crystal; space group; theory; volume [Å³/atom]; measured
MnSn3Se4; #65; r²SCAN+rVV10; 25.1; -
Mg3In7; #12; DFT (r2SCAN); 24.0; -
AgIn4F12; #139; DFT (r2SCAN); 16.4; -
ZrTi5Zn4; #123; DFT (r2SCAN); 16.3; -
CaCuAuSi2; I-4m2; DFT (r2SCAN); 17.4; -
Ag3ZrBr7; #8; r²SCAN+rVV10; 29.4; -
MAB phase Mo2AlB2; -; DFT (r2SCAN); 11.1; -
Zr5ZnAs3; #193; DFT (r2SCAN); 18.5; -
RbSrSiO3(OH); #4; DFT (r2SCAN); 14.4; -
Ca2Ir2Ga3; #12; DFT (r2SCAN); 19.5; -
K3CdH5; I4/mcm; DFT (r2SCAN); 18.7; -
Cs5P5Se12; #81; r²SCAN+rVV10; 32.9; volume 33.46 Å³/atom (292 K, diffraction)